First-principles data

NaCl₃ (R-3m) (-0.5% [1-100] uniaxial strain) was studied in MS1 (remark: doubtful: the cells may differ in a second way, such as a distortion that only some of them made, so their differences needn't come from the stated change), where its volume equals 29 Å³/atom. Within hybrid DFT (HSE06), Sn2Ta2O7 (C2/m) is found to have a computed smallest direct gap of 2.856 eV. Within PET-MAD-S 1.6 (machine-learned potential), Cs2K2HfS4 (C222) is found to have a formation energy of -1.5 eV/atom. Co₂Pt₃Ni₂ (I4mm) (-1.2% [110] uniaxial strain) was studied in DFT (r2SCAN), where its net magnetic moment equals 0.9 μB/atom. PbCdSe₂ (Pmc2₁) was studied in DFT (LDA), where its mean electron effective mass equals 0.49 m_e. Within DFT (PBEsol), Ti₂CoCu (I4/mmm) is found to have a density of states within about 0.2 eV of the Fermi level of 1.105 states/eV per atom, a spin polarisation near the Fermi level of 1.40 % and a largest spin moment on one atom of 0.269 μB. TiPt2S5Se (Cm) (+1.5% uniaxial strain along [100], other dimensions held) was studied in r²SCAN+D3(BJ), where its energy relative to the unstrained cell equals 0.416 meV/atom and its uniaxial stress, positive in tension equals 0.619 GPa. Within HSEsol, CsCl-type LaIn is found to have a volume of 30 Å³/atom. MgBe₃Se₄ (P-43m) was studied in PBEsol+D3, where its computed smallest direct gap equals 2.775 eV. NaLaIn₂I₆ (R3) (-3% [0001] uniaxial strain) was studied in DFT (r2SCAN), where its volume equals 45 Å³/atom. Zn2CrAl3O8 (R-3m) was studied in MS-B86bl, where its largest spin moment on one atom equals 2.871 μB. Within PET-OMAD-S (machine-learned potential), Mg2TiO4 (Imma) (-2.4% biaxial strain in the (010) plane, other dimensions held) is found to have an energy relative to the unstrained cell of 13.71 meV/atom and a mean in-plane stress, positive in tension of -8.899 GPa. MnCoZn₄ (Immm) was studied in hybrid DFT (HSE06), where its net magnetic moment equals 1.0 μB/atom. S (Pnnm) (at 1.5 GPa) was studied in rev-vdW-DF2, where its volume equals 23 Å³/atom. Measurements on S (Pnnm) at ambient pressure find a volume of 26.05 Å³/atom (diffraction). Within optPBE-vdW, Hg₃Zn₅S₆Se₂ (P3m1) ((0001)-plane biaxial strain: +1.6%) is found to have a volume of 24 Å³/atom. Within hybrid DFT (HSE06), Nb₂Co₂GaBi (I-42d) is found to have a volume of 17 Å³/atom. Cd₂SeTe (P4/nmm) was studied in SCAN, where its density of states within about 0.2 eV of the Fermi level equals 0.242 states/eV per atom. Within PET-OMAD-S (machine-learned potential), La₃GeS₂ (C2/c) is found to have a transverse speed of sound in a polycrystal of 1.899 km/s and an elastic Debye temperature of 213.7 K. MgZnMo2O8 (P2) (+0.75% shear strain between [010] and [001]) was studied in AM05 (remark: doubtful: the differences between the cells may be largely numerical noise or rounding), where its mean electron effective mass equals 1.29 m_e. CsRbNiBr₅ (Imm2) (constrained to the CsRbNiCl₅ lattice) was studied in DFT (PBEsol), where its computed band gap equals 0.0 eV. Within DFT (PBEsol), HgBi₂O₄ (C2/m) (remark: doubtful) is found to have a mean electron effective mass of 1.01 m_e. Fe₄Co₄SiGe₃ (Cc) was studied in HSE12s, where its computed band gap equals 0.0 eV. Mo₄IrPt₂Ni (Amm2) was studied in DFT (PBEsol), where its formation energy equals -0.1 eV/atom. Within rev-vdW-DF2, Nb₃S₄Se₂ (P3m1) (constrained to the Re₃S₄Se₂ lattice) is found to have a density of states within about 0.2 eV of the Fermi level of 0.949 states/eV per atom.